crystal  symmetry  system  functional  remark  result  experiment
CoCl$_2$(10$\bar{1}$4) surface  -  reaction Co(HCOO)* + Cl* + HCOOH(g) → Co(HCOO)2* + HCl(g) at a top Co atom (originally bonded to 5 Cl), 1.49 nm² cell  ωB97M-V//r2SCAN+rVV10  not checked against measurements  ligand uptake energy (negative = exothermic) 0.28 eV  -
amorphous InGaZnO$_4$ capped with amorphous SiO$_2$  -  mean line of the regular O atoms inside the amorphous InGaZnO4 in a stack  HSE06 ΔSCF  one small model of the interface  binding energy (BE) of oxygen 1s electrons referred to the top of the valence band of amorphous InGaZnO$_4$, calibrated using one measured line 527.80 eV  -
AsCuPtS$_2$  Cmc2$_1$, no. 36  axes a < c < b  r²SCAN  -  a-axis lattice constant 3.767 Å; length of lattice vector b 15.825 Å; lattice parameter c 5.871 Å  a = 3.756, b = 15.876, c = 5.852 Å (diffraction, on the paper's own axes)
dissociation step H$_2$* → 2H* on the silicon-terminated (011) surface of PtSi (indexed with b < a < c)  -  -  r2SCAN+rVV10//rev-vdW-DF2  not checked against measurements  ΔE$_{rxn}$ (species adsorbed separately) -1.59 eV  -